Cr₂AlCuTe₄ [No. 82] was studied in r²SCAN+rVV10, where its mean atomic volume equals 28.5 Å³/atom.

OsBaCl₆ [No. 2] was studied in r²SCAN+rVV10, where its mean atomic volume equals 26.3 Å³/atom.

TaKSe₃ [No. 160] was studied in r2SCAN, where its mean atomic volume equals 27.3 Å³/atom.

Within r2SCAN, FeHf₆Te₂ [No. 189] is found to have a mean atomic volume of 20.4 Å³/atom.

Within r²SCAN+D4, Hg9O6Br2 [P-1] is found to have a mean atomic volume of 20.1 Å³/atom.

Rh₂GdSi [No. 166] was studied in r2SCAN, where its mean atomic volume equals 16.7 Å³/atom.

Within r2SCAN, Pb₃Ir₉La₂B₄ [No. 191] is found to have a mean atomic volume of 16.4 Å³/atom.

Within r2SCAN, Li7Pd [P-6m2] is found to have a mean atomic volume of 16.9 Å³/atom.

Within HSE06, CsNaSe [P4/nmm] is found to have a mean atomic volume of 33.8 Å³/atom. Measurements on CsNaSe (P4/nmm) find a volume of 33.56 Å³/atom (diffraction).

Within r²SCAN+rVV10, SnGaCuSe₄ [No. 82] is found to have a mean atomic volume of 24.6 Å³/atom.

As₄TeSe₂ [No. 8] was studied in r²SCAN+rVV10, where its mean atomic volume equals 25.1 Å³/atom.

CaThN2 [I41/amd] was studied in r2SCAN, where its mean atomic volume equals 16.7 Å³/atom.

Within r2SCAN, ULa₂K₂Se₅ [No. 166] is found to have a mean atomic volume of 30.9 Å³/atom.

Within r2SCAN, NaMo6S8 [R-3] is found to have a mean atomic volume of 18.6 Å³/atom.

SnAuLu [No. 216] was studied in r2SCAN, where its mean atomic volume equals 24.0 Å³/atom. As measured, it has a volume of 23.58 Å³/atom (diffraction).

Within r2SCAN, Co₂NiSe₂ [No. 139] is found to have a mean atomic volume of 20.2 Å³/atom.

Co₉H [No. 12] was studied in r2SCAN, where its mean atomic volume equals 9.8 Å³/atom.

Within r²SCAN+rVV10, Pd₃As₅Br₂₁ [No. 2] is found to have a mean atomic volume of 31.0 Å³/atom.

Ag3Au5Se2S2 [P2/m] was studied in r²SCAN+rVV10, where its mean atomic volume equals 22.3 Å³/atom.

KAlW₂O₈ (potassium aluminum double tungstate) [No. 164] was studied in PBE, where its mean atomic volume equals 16.8 Å³/atom.

Within r2SCAN, V₅C₂N₃ [No. 139] is found to have a mean atomic volume of 8.9 Å³/atom.

Mn₂OSe [No. 115] was studied in HSE06, where its mean atomic volume equals 17.8 Å³/atom.

Within r2SCAN, MgCdFe2S5 [P3m1] is found to have a mean atomic volume of 20.6 Å³/atom.

ZrLiRbF₆ [No. 129] was studied in r2SCAN, where its mean atomic volume equals 16.0 Å³/atom.